cubic aluminium nitride [F-43m], -1% equibiaxial strain in (111); GLLB-SC; electron band mass: 0.41 m0
tetragonal LiMnRhF6 [P4_2nm]; PBE+U; magnetic moment: 0.56 μB per atom
trigonal AuSbPBr [P3m1], under an applied pressure of 2 GPa; PBE+D3(BJ); near-Fermi-level density of states (DOS, window half-width ≈ 0.2 eV): 0.376 states/eV per atom
monoclinic V5P4Br4 [Cm]; PBE; average volume per atom: 18.9 Å3/atom
tetragonal Ba2MnReSb4 [I-4m2]; PBE; ΔHf: -0.33 eV atom⁻¹
orthorhombic TiPdSi2 [Pmc2_1], +3% equibiaxial strain in (001); PBEsol; longest Si bond length in the first coordination shell: 2.811 angstrom; perpendicular strain ε⊥ along the (001) normal: -3.908 %
VSnS4 [P-3m1], +1% uniaxial strain along [1-100], other dimensions held; PBE+D3(BJ); magnetic moment: 0.17 μB per atom
Hg2CrGe2 [Imm2]; r²SCAN; theoretical energy gap: 0.00 eV
tetragonal MoWO6 [P4/mmm], +1.5% biaxial (001) strain at constant perpendicular cell length; PBE (remark: without LO-TO splitting); top zone-centre optical mode: 894 1/cm
CuAu-I AlInAs2, -0.8% [110] uniaxial strain; PBEsol; harmonic mean of the directional hole effective masses: 0.107 m0; strain-induced change in total energy: 0.288 meV per atom; uniaxial stress (+ tensile, − compressive): -0.458 GPa
LuTaO4 [P-4m2]; PBEsol (remark: doubtful); electron band mass: 0.65 m0
cubic CaAu5 [F-43m]; vdW-DF; near-Fermi-level density of states (DOS, window half-width ≈ 0.2 eV): 0.311 states/eV per atom
rhombohedral MgAc4HgGe2 [R-3m]; PET-OMat-S (machine-learned potential); polycrystalline shear modulus in the Voigt-Reuss-Hill approximation: 13.26 GPa; Hill-averaged Young's modulus: 36.02 GPa; elastic stiffness coefficient c11: 61.97 GPa; elastic stiffness coefficient c12: 34.75 GPa; elastic stiffness coefficient c13: 29.91 GPa; elastic stiffness coefficient c33: 66.56 GPa
hexagonal Ir2Cu3Al3 [P-6m2]; PBEsol; average volume per atom: 14.4 Å3/atom
orthorhombic RbLiTa2O6 [Pmm2]; GW (G0W0@PBE); theoretical energy gap: 3.47 eV
tetragonal BaCrSb2 [I4/mmm]; SCAN (remark: not the ground state); theoretical energy gap: 0.00 eV
monoclinic CoPt3GeSi3 [Pm]; PET-OMat-S (machine-learned potential); ΔHf: -0.58 eV atom⁻¹
cubic YHg [Pm-3m]; PBEsol; bulk modulus B: 74 GPa
RhAgCuAl [F-43m]; SevenNet-0 (machine-learned potential); average volume per atom: 14.5 Å3/atom
rhombohedral Cd3Hg2S4Se [R3m]; PBE; average volume per atom: 27.2 Å3/atom
tetragonal Al2PSb [P-4m2], +2.4% axial strain along [100] at fixed cross-section; GW (G0W0@PBE); theoretical energy gap: 1.10 eV
orthorhombic GeSiO4 [Cmmm], +2% equibiaxial strain in (001); SevenNet-l3i5+D3(BJ) (machine-learned potential); strain-induced change in total energy: 9.143 meV per atom; mean in-plane stress σ∥ (positive = tensile): 8.131 GPa
monoclinic Si5GeN8 [Pm], +1.5% equibiaxial strain in (001); PBE; electron band mass: 0.45 m0
trigonal MgZnO2 [P3m1], -1.2% equibiaxial strain in (0001); PET-OMat-S (machine-learned potential); strain-induced change in total energy: 2.812 meV per atom; mean in-plane stress σ∥ (positive = tensile): -3.024 GPa
monoclinic AsTaCl8 [P2], with the lattice vectors of SbTaCl8; PBE+D3(BJ); average distance from each atom to its closest neighbor: 2.315 angstrom; mean bond length between the As site and its 2 nearest neighbours: 2.195 angstrom
Se3As2S11 [P-1]; PBE+D3(BJ); average volume per atom: 22.4 Å3/atom
Bi2Te3-type In2Te3 [R-3m]; r2SCAN+D3(BJ); lattice parameter along the a axis: 4.271 angstrom; c-axis length: 29.30 angstrom; D_calc: 6.592 g cm⁻³; average distance from each atom to its closest neighbor: 2.933 angstrom [observed: a = 4.27, c = 29.65 Å (tetradymite type, high-pressure phase); In2Te3 (sphalerite, F-43m): density = 5.8 g/cm³ (high-temperature form)]
Ga2Se2Te, sheet, on the lattice of Sb2Se2Te; PBEsol (remark: doubtful); near-Fermi-level density of states (DOS, window half-width ≈ 0.2 eV): 0.516 states/eV per atom
orthorhombic Sn2GeSiO8 [Cmmm]; PBEsol; electron band mass: 0.23 m0
tetragonal LiScCoH5 [P4/nmm], -3% equibiaxial strain in (001); TPSS; theoretical energy gap: 0.34 eV
InAlSb2 [P-4m2]; MACE-MPA-0+D3(BJ) (machine-learned potential); elastic stiffness coefficient c44: 28.59 GPa; Poisson's ratio νH in the Hill approximation: 0.326; HV (empirical estimate): 3.073 GPa; longitudinal sound velocity vl (polycrystalline): 3.946 km s⁻¹; transverse elastic wave velocity in the polycrystal: 2.006 km s⁻¹; Debye temperature from elastic constants: 211.6 K
rock salt lithium bromide, under an applied pressure of 10 GPa; GW (G0W0@PBE); theoretical energy gap: 7.80 eV [observed: LiBr (Fm-3m) at ambient pressure: band gap = 7.6 eV]